First-principles data

Compound  Symmetry  Case  Functional  Remark  Result  experiment
hafnium zirconium titanium nitride HfZr2Ti5N4  Amm2, #38  -  DFT-LDA  -  density of states within about 0.4 eV of the Fermi energy 0.528 states/eV per atom  -
ordered Sc0.75Al0.25N  C2/m, #12  (010) surface, 6.2 Å slab  r2SCAN meta-GGA  doubtful: the cells may differ in a second way, such as a distortion that only some of them made, so their differences needn't come from the stated change  CBM depth below vacuum 2.18 eV  -
ordered PbTe0.25Se0.75  Pm-3m, #221  -  GGA-PBEsol  -  computed E_gap (HOMO-LUMO) 0.033 eV  -
BaIn2SiGe  I4mm, #107  neutral antisite barium on the indium sublattice, 25 atoms per supercell  r2SCAN meta-GGA  -  density of states within about 0.4 eV of the Fermi energy 0.374 states/eV per atom  -
VW2Ta3C6  P-6  -  PET-OMAD-S (machine-learned potential)  -  mean atomic volume 11.2 Å³ per atom  -
rutile GeO2  -  (001) surface, 4.3 Å slab  r2SCAN meta-GGA  -  surface energy σ 2.55 J/m^2  -
CdPbSeTe  P3m1  (11-20) surface, 6.9 Å film  optB88-vdW  -  computed bandgap 1.57 eV  -
LuTe  P63/mmc  (11-20) surface, 10.0 Å film  rVV10  -  work function φ 3.40 eV  -
alpha-Sn  -  (110) surface, 4.7 Å film with H-terminated surfaces  PBEsol+D3(BJ)  -  ionization potential 4.82 eV  -
hcp Zn  -  (0001) surface, 14.8 Å slab  PBE+D3(BJ)  -  work function φ 4.11 eV  work function = 4.26 eV ((0001) face, photoelectric)
VNbO4  I41md  (110) surface, 4.7 Å film  r2SCAN meta-GGA  -  mean nearest-neighbour distance 1.861 Å; distance between the top and bottom atomic planes of the slab 4.397 Å; shortest interatomic distance 1.822 Å  -
CSi3  P3m1, #156  (11-20) surface, 6.8 Å slab  PW91  -  CBM depth below vacuum 4.59 eV  -
dhcp Al  -  neutral vacancy (site 2 of 2), 48 atoms per supercell  GGA-PBE  -  mean outward relaxation of the nearest neighbours around the defect -0.050 Å; maximum change in position of a host atom 0.061 Å  -
Ga4PAs3  P3m1  In substituting for Ga (site 3 of 4), 1 in 16  GGA-PBE  -  computed largest energy gap near the Fermi level 0.279 eV; computed E_gap (HOMO-LUMO) 0.279 eV  Ga4PAs3 (alloy, F-43m): band gap = 1.72 eV (film, photoluminescence)
alpha-SnSe  Pnma  sheet, 3 layers  HSE06 hybrid DFT  -  CBM depth below vacuum 3.52 eV  SnSe (orthorhombic (GeS-type, Pnma)): electron affinity = 4.03 eV ((100) face, photoemission plus optical absorption)
hafnium vanadium oxide HfVO4  -  (010) film, t_film ≈ 13 Å, surface ∥ parent {110}_tet, Se replacing the outermost O  GGA-PBEsol  -  density of states within about 0.2 eV of the Fermi energy 0.569 states/eV per atom; spin polarization near E_F 94.59 %; highest spin magnetic moment among all atomic sites 1.081 μB  -
gamma-CuI  F-43m  (110) surface, 8.4 Å film  HSE06+D3(BJ)  -  computed bandgap 3.09 eV  bulk CuI (zincblende, F-43m): band gap = 3.12 eV (4 K, exciton absorption series)
ordered Sc0.5In0.5N  -  (11-20) film, about 7 Å thick, with aluminum in place of the outermost scandium  GGA-PBE  -  mean nearest-neighbour distance 1.958 Å; thickness between the outermost atoms 5.253 Å; nearest-neighbour distance from a substitution site to the rest of the slab 1.813 Å  -
ordered W0.5Mo0.5Al5  P312, #149  neutral antisite molybdenum on the aluminum sublattice (site 2 of 5), pure-element reservoirs, 48-atom supercell  GGA-PBE  doubtful: it includes the strain energy of another functional's geometry  E_form 0.51 eV  -
tantalum tungsten silicide TaWSi4  C2/m, #12  (100) surface, 12.0 Å slab  GGA-PBEsol  -  surface energy σ 2.47 J/m^2  -
ordered Mg0.5Zn0.5Se  P3m1, #156  (11-20) surface, 8.2 Å slab  r2SCAN+rVV10  -  computed bandgap 2.96 eV  -
LiAg3 intermetallic  P6_3/mmc, #194  copper on the lithium site, doped with 16.7% copper  TPSS  doubtful  density of states within about 0.4 eV of the Fermi energy 0.251 states/eV per atom  -
tantalum niobium carbide Ta2NbC3  P-3m1, #164  -  GGA-PBE  without LO-TO splitting  top zone-centre optical mode 650 cm^-1  -
NiAl6 intermetallic  R-3m, #166  (11-20) surface, 4.2 Å slab  MACE-MPA-0 (machine-learned potential)  -  surface energy σ 1.09 J/m^2  -
Ag  -  (0001) film, slab thickness of about 7 Å  DFT-LDA  -  density of states within about 0.2 eV of the Fermi energy 0.304 states/eV per atom  -
molybdenum boride MoB2  -  (11-20) film, about 11 Å thick, with chromium in place of the outermost molybdenum  GGA-PBEsol  -  mean nearest-neighbour distance 1.921 Å; thickness between the outermost atoms 9.092 Å; nearest-neighbour distance from a substitution site to the rest of the slab 2.205 Å  -
yttrium antimonide YSb  Immm, #71  -  PW91  -  density of states within about 0.4 eV of the Fermi energy 0.163 states/eV per atom  -
barium zirconium aluminum germanide BaZrAl4Ge4  P2/m, #10  -  GGA-PBE  -  enthalpy of formation -0.22 eV atom⁻¹  -
TiNbCu2 intermetallic  P2/m, #10  -  GGA-PBEsol  -  shortest interatomic distance 2.637 Å  -
lithium niobium bismuth oxide Li2NbBiO6  R-3, #148  (11-20) surface, 10.5 Å slab  GGA-PBEsol  doubtful: it includes the strain energy of another functional's geometry  surface energy σ 1.01 J/m^2  -
NbGe2  I4/mmm  (001) surface, 17.0 Å film  GGA-PBE  doubtful: it includes the strain energy of another functional's geometry  surface energy σ 1.15 J/m^2  -
titanium cobalt silicide TiCoSi4  Amm2, #38  (010) surface, 5.2 Å slab  DFT-LDA  -  density of states within about 0.2 eV of the Fermi energy 0.499 states/eV per atom  -